Calculated properties

Compound  Space group  Functional  Remark  Result  expt.
Sc2YAl2N5  No. 166  DFT-r2SCAN  -  directional harmonic mean hole mass ⟨1/mh*⟩⁻¹ 0.454 m₀  -
zincblende titanium monocarbide  -  DFT (LDA)  -  bulk modulus K 181 GPa  TiC (rock-salt, Fm-3m): bulk modulus 242 GPa
FeCoO2  R-3m  DFT-PBEsol  -  magnetic moment 1.69 μ_B/atom  -
CeLaSb2Te2  No. 99  PET-OMat-S (machine-learned potential)  -  elastic stiffness coefficient c44 27.57 GPa  -
RuCoNi2  No. 166  PBE+D2  doubtful: it includes the strain energy of another functional's geometry  formation energy per atom 0.15 eV/atom  -
Cs3K2Cl5  P4/mmm  PET-MAD-S 1.6 (machine-learned potential)  -  lowest Γ-point phonon frequency excluding acoustic modes (imaginary reported as negative) 13.28 1/cm  -
ZnSnAs2  R3m  PBEsol+D3(BJ)  -  average DOS within approximately ±0.2 eV of the Fermi level 0.063 states/eV per atom; energy per atom referenced to the I-42d structure 32.57 meV/atom  -
CsCu2Br3  No. 63  WC  doubtful: it relaxed to a cell whose proportions differ from the given one's by over 8%  atomic volume 28.1 A^3/atom  volume 29.52 Å³/atom (diffraction)